Computed values

Formula & Symmetry & Functional & Average volume per atom [A^3/atom] & experimental value \\
\hline
LaPtPb & P63/mmc & r²SCAN & 25.4 & - \\
ordered CsIn$_{0.5}$Al$_{0.5}$H$_3$ & Fm$\bar{3}$m & r²SCAN & 16.9 & - \\
disodium manganate & Cmcm & r2SCAN+U+rVV10 & 13.2 & - \\
ThU2Sb2As3 & P4/nmm & r²SCAN & 25.9 & - \\
TlSiTe$_2$ & Pbam & r²SCAN & 34.8 & - \\
RuNb4N3H2 & P-6m2 & r²SCAN & 10.0 & - \\
silicon(IV) oxide & Cmc2$_1$ & r²SCAN & 17.0 & volume = 16.90 Å³/atom (150 K, diffraction) \\
FeIn$_3$O$_5$(OH)$_2$ & R3m & r2SCAN+rVV10 & 11.2 & - \\
Rb$_3$CuO$_3$ & P$\bar{6}$2m & r²SCAN & 20.8 & - \\
ZrCrRh$_6$C & F$\bar{4}$3m & PBE & 13.9 & - \\
TaVGeC & P$\bar{3}$m1 & r²SCAN & 13.0 & - \\
CrZrF$_6$ & I4/mmm & r2SCAN+U+rVV10 & 17.3 & - \\